Calculations on BrI2KSn (space group No. 38) (at 6 gigapascals) with DFT-r2SCAN yield a lattice constant a of 5.567 Å, a unit cell dimension b of 11.63 Å, a c lattice constant of 11.26 Å, a mass per unit volume of 4.479 g/cc, a nearest-neighbor distance averaged over all atoms of 2.947 Å and a shortest Br–X distance (X in the first shell) of 2.699 Å.
With DFT-PBE, we obtain for an isolated sheet of IInTe (uniaxial ε = +0.75% along the shortest lattice translation) a lattice constant a of 7.905 Å, a unit cell dimension b of 8.538 Å, a nearest-neighbor distance averaged over all atoms of 2.784 Å, a thickness t measured between outermost atomic centres of 5.052 Å, a shortest Te–X distance (X in the first shell) of 2.846 Å and a maximum first-shell Te–neighbour separation r_max of 2.894 Å.
Calculations on Co6MoTa (space group No. 187) with DFT-PBEsol yield a lattice constant a of 5.069 Å, a c lattice constant of 4.061 Å, a mass per unit volume of 11.58 g/cc, a nearest-neighbor distance averaged over all atoms of 2.454 Å, a shortest Ta–X distance (X in the first shell) of 2.535 Å and a maximum first-shell Ta–neighbour separation r_max of 2.550 Å.
With DFT-r2SCAN, we obtain for In3AlB2N6 (space group Cm) (at 2.5 GPa) a lattice constant a of 12.02 Å, a unit cell dimension b of 3.138 Å, a c lattice constant of 7.215 Å, a mass per unit volume of 6.011 g/cc and a nearest-neighbor distance averaged over all atoms of 1.735 Å.
Calculations on Ni6AuHg (space group P-6m2) with DFT-PBEsol yield a lattice constant a of 5.200 Å, a c lattice constant of 4.216 Å, a mass per unit volume of 12.61 g/cc, a nearest-neighbor distance averaged over all atoms of 2.496 Å, a shortest Ni–X distance (X in the first shell) of 2.431 Å and a maximum first-shell Ni–neighbour separation r_max of 2.769 Å.
Calculations on Sc2GaAlN4 (space group R3m) (at 6 GPa) with DFT-PBE yield a lattice constant a of 3.061 Å, a c lattice constant of 29.75 Å, a mass per unit volume of 5.007 g/cc, a nearest-neighbor distance averaged over all atoms of 2.140 Å, a shortest Al–X distance (X in the first shell) of 2.093 Å and a maximum first-shell Al–neighbour separation r_max of 2.094 Å.
In experiments on RbCl (Fm-3m), a = 6.57 Å (NaCl structure) and the density is 2.8097 g/cm³ (single crystal, 259 K). With DFT-PBEsol, we obtain for rock-salt rubidium chloride (space group No. 225) a lattice constant a of 6.544 Å, a mass per unit volume of 2.866 g/cc, a nearest-neighbor distance averaged over all atoms of 3.272 Å, a shortest Rb–X distance (X in the first shell) of 3.272 Å and a maximum first-shell Rb–neighbour separation r_max of 3.272 Å.
In the lab, NbRu (Pm-3m) shows a = 3.184 Å (diffraction). With DFT-PBEsol, we obtain for B2 NbRu a lattice constant a of 3.140 Å, a mass per unit volume of 10.40 g/cc, a nearest-neighbor distance averaged over all atoms of 2.719 Å and a min. NN distance for Ru of 2.719 Å.
Calculations on HS2Sc (space group No. 36) (+1% (010) biaxial strain) with PBE+D3(BJ) yield a lattice constant a of 3.756 Å, a unit cell dimension b of 15.77 Å, a c lattice constant of 5.135 Å, a mass per unit volume of 2.403 g/cc, a nearest-neighbor distance averaged over all atoms of 1.960 Å and a shortest S–X distance (X in the first shell) of 1.369 Å.
Calculations on O6Pb2SnTi (space group No. 38) with DFT-PBE yield a lattice constant a of 7.993 Å, a unit cell dimension b of 5.805 Å, a c lattice constant of 5.953 Å, a mass per unit volume of 8.139 g/cc and a nearest-neighbor distance averaged over all atoms of 2.039 Å.
In experiments on ClIn5S5 (P21/m), a = 8.927, b = 3.906, c = 14.951 Å (X-ray diffraction, on the paper's own axes). With DFT-PBE, we obtain for ClIn5S5 (space group No. 11) (+1.5% (001) biaxial strain) a lattice constant a of 9.212 Å, a unit cell dimension b of 4.044 Å, a c lattice constant of 15.09 Å, a mass per unit volume of 4.559 g/cc, a nearest-neighbor distance averaged over all atoms of 2.657 Å and a shortest S–X distance (X in the first shell) of 2.541 Å.
With DFT-PBEsol, we obtain for ordered Ge0.5Si0.5O2 (space group No. 82) (-1% (001) biaxial strain) a lattice constant a of 4.924 Å, a c lattice constant of 7.509 Å, a mass per unit volume of 3.005 g/cc, a shortest Si–X distance (X in the first shell) of 1.641 Å, a maximum first-shell Si–neighbour separation r_max of 1.641 Å and an εzz (z normal to the (001) plane) of 0.700 %.
Calculations on BiNaO6Sn2 (space group No. 99) with DFT-r2SCAN yield a lattice constant a of 5.754 Å, a c lattice constant of 4.078 Å, a mass per unit volume of 6.955 g/cc, a nearest-neighbor distance averaged over all atoms of 2.106 Å, a shortest Na–X distance (X in the first shell) of 2.602 Å and a maximum first-shell Na–neighbour separation r_max of 2.905 Å.
Calculations on an isolated sheet of Bi3SbTe6 with DFT-PBEsol yield a lattice constant a of 4.314 Å, a unit cell dimension b of 7.493 Å, a nearest-neighbor distance averaged over all atoms of 3.043 Å, a thickness t measured between outermost atomic centres of 7.489 Å, a shortest Sb–X distance (X in the first shell) of 2.952 Å and a maximum first-shell Sb–neighbour separation r_max of 3.190 Å.
With PBE+D3(BJ), we obtain for S3SeSnTi (space group No. 156) a lattice constant a of 3.570 Å, a c lattice constant of 11.47 Å, a mass per unit volume of 4.482 g/cc and a nearest-neighbor distance averaged over all atoms of 2.525 Å.
Calculations on ordered Ga0.75Al0.25N (space group No. 215) (uniaxially strained by +1% along [111]) with DFT-PBE yield a lattice constant a of 4.522 Å, a mass per unit volume of 5.248 g/cc, a nearest-neighbor distance averaged over all atoms of 1.934 Å, a shortest N–X distance (X in the first shell) of 1.910 Å, a maximum first-shell N–neighbour separation r_max of 1.981 Å and an average transverse strain of -0.158 %.
With DFT-PBEsol, we obtain for ordered GaAs0.5Sb0.5 (space group No. 156) a lattice constant a of 4.154 Å, a c lattice constant of 6.851 Å, a mass per unit volume of 5.453 g/cc and a nearest-neighbor distance averaged over all atoms of 2.507 Å.
With DFT-PBE, we obtain for ordered NbAs0.5P0.5 (space group No. 8) (uniaxially strained by -1% along [100]) a lattice constant a of 11.95 Å, a unit cell dimension b of 3.409 Å, a c lattice constant of 6.854 Å, a mass per unit volume of 7.226 g/cc, a nearest-neighbor distance averaged over all atoms of 2.557 Å and a shortest Nb–X distance (X in the first shell) of 2.522 Å.
With rev-vdW-DF2, we obtain for AlB2N3 (space group No. 12) a lattice constant a of 13.52 Å, a unit cell dimension b of 2.663 Å, a c lattice constant of 8.354 Å, a mass per unit volume of 2.422 g/cc, a nearest-neighbor distance averaged over all atoms of 1.499 Å and a ∠(a, c) of the conventional cell of 124.3 °.
Calculations on C2Co3Fe3Pb2 (space group No. 47) (+1.5% (100) biaxial strain) with DFT-PBEsol yield a lattice constant a of 3.809 Å, a unit cell dimension b of 3.922 Å, a c lattice constant of 7.850 Å, a mass per unit volume of 11.08 g/cc, a nearest-neighbor distance averaged over all atoms of 2.091 Å and a shortest Fe–X distance (X in the first shell) of 1.905 Å.
With DFT-PBEsol, we obtain for NaPb (space group No. 123) a lattice constant a of 3.330 Å, a c lattice constant of 4.955 Å, a mass per unit volume of 6.956 g/cc and a nearest-neighbor distance averaged over all atoms of 3.330 Å.
Measurements on Mo5Ge3 (I4/mcm) find a = 9.845, c = 4.965 Å (single crystal, single-crystal diffraction). Calculations on Mo5Ge3 (space group I4/mcm) with DFT-PBE yield a lattice constant a of 9.887 Å, a c lattice constant of 4.991 Å, a mass per unit volume of 9.497 g/cc and a nearest-neighbor distance averaged over all atoms of 2.570 Å.
With DFT-PBE, we obtain for ordered CdSnS1.5Te0.5 (space group No. 47) (at 4 gigapascals) a lattice constant a of 4.005 Å, a unit cell dimension b of 5.811 Å, a c lattice constant of 8.007 Å, a mass per unit volume of 6.113 g/cc, a nearest-neighbor distance averaged over all atoms of 2.795 Å and a shortest Te–X distance (X in the first shell) of 2.906 Å.
In the lab, LiFeP2O7 (P21) shows a = 4.809, b = 8.057, c = 6.928 Å (neutron powder diffraction, on the paper's own axes). Calculations on lithium iron(III) diphosphate (space group No. 4) (-1.5% (001) biaxial strain) with DFT-PBEsol yield a lattice constant a of 4.787 Å, a unit cell dimension b of 7.991 Å, a c lattice constant of 7.064 Å, a mass per unit volume of 3.085 g/cc, a nearest-neighbor distance averaged over all atoms of 1.605 Å and a shortest O–X distance (X in the first shell) of 1.518 Å.